First-principles data

| Compound | Symmetry | Case | Functional | Remark | Result | expt. |
|---|---|---|---|---|---|---|
| Be<sub>2</sub>Si<sub>2</sub>PSb<sub>3</sub> | C2 | - | PET-OMat-S (machine-learned potential) | - | lowest optical phonon at the zone centre (negative if imaginary) 93.02 cm⁻¹ | - |
| MgAgPdAu | Pmmm | - | DFT-PBEsol | without LO-TO splitting | top optical phonon 251 cm-1 | - |
| La<sub>4</sub>PAsSb<sub>2</sub> | P2/m | uniaxial strain ε = +0.5% along [001] | PET-OMat-S (machine-learned potential) | - | lowest optical phonon at the zone centre (negative if imaginary) 65.89 cm⁻¹ | - |
| RbTlIn<sub>2</sub>Cl<sub>4</sub> | P2/m | (010) biaxial strain, ε = +3.6% | PET-OMAD-S (machine-learned potential) | - | volume 33.1 Å³/atom | - |
| Fe<sub>2</sub>BiSbO<sub>8</sub> | Immm | - | DFT-r2SCAN | not the ground state | density of states within about 0.4 eV of the Fermi level 0.079 states/eV per atom; spin polarisation near the Fermi level 79.45 %; highest zone-centre vibration of the computed cell 712.5 cm⁻¹; largest spin moment on one atom 4.090 μB | - |
| BaTiF<sub>6</sub> | R-3m | - | B3LYP | - | computed smallest direct gap 6.944 eV | - |
| AgSn | Cmcm | - | MS-PBEl | doubtful | mean Fermi velocity 10.02 10⁵ m/s | - |
| Pb<sub>2</sub>HgSn<sub>3</sub>Se<sub>6</sub> | C2/m | - | DFT-r2SCAN | - | shortest distance from Sn to its first shell of neighbours 2.711 Å; longest distance from Sn to its first shell of neighbours 3.483 Å | - |
| two-layer pseudowollastonite (CaSiO<sub>3</sub>) | - | (001) biaxial strain, ε = +2% | DFT-PBEsol | - | energy relative to the unstrained cell 3.488 meV/atom; mean in-plane stress, positive in tension 2.078 GPa | - |
| RuPd<sub>5</sub> | P-62m | uniaxial strain ε = +3% along [11-20] | DFT-r2SCAN | without LO-TO splitting | top optical phonon 219 cm-1 | - |
| Zn<sub>4</sub>S<sub>2</sub>SeTe | Pm | uniaxial strain ε = -0.8% along [100] | DFT-r2SCAN | - | lowest optical phonon at the zone centre (negative if imaginary) 49.06 cm⁻¹; mean electronic relative permittivity 6.254; long-wavelength refractive index (mean over directions) 2.501 | - |
| TiTa<sub>2</sub>NbC<sub>2</sub> | Pm | - | DFT-PBEsol | - | energy of formation -0.64 eV/atom | - |
| TiOsIrIn | F-43m | - | r2SCAN+rVV10 | - | energy of formation -0.48 eV/atom | - |
| InAl<sub>3</sub>P<sub>2</sub>As<sub>2</sub> | R3m | (0001) biaxial strain, ε = -1% | DFT-PBEsol | - | lowest optical phonon at the zone centre (negative if imaginary) 49.61 cm⁻¹; mean electronic relative permittivity 9.490; long-wavelength refractive index (mean over directions) 3.081; birefringence (extraordinary less ordinary index) 0.048 | - |
| ordered AgTe<sub>0.25</sub>S<sub>1.75</sub> | P1 | - | DFT-PBEsol | - | density 5.064 g/cm³; mean distance to the nearest neighbour 2.309 Å; lattice constant a 6.426 Å; lattice constant b 6.492 Å; lattice constant c 7.694 Å; mean distance from S to its nearest neighbour 2.213 Å | - |
| monoclinic Gd2O3 | C2/m | - | PET-OMat-S (machine-learned potential) | - | volume 14.7 Å³/atom | Gd2O3 (Ia-3): volume 15.80 Å³/atom (293 K, diffraction) |